Computed values

- Heusler Pd2HfAl (Fm-3m): DFT-r2SCAN longitudinal speed of sound 4.32 km/s, transverse speed of sound 1.45 km/s, Debye temperature 194 K [observed: Debye temperature 177 K (cubic Heusler, calorimetric, heat capacity)]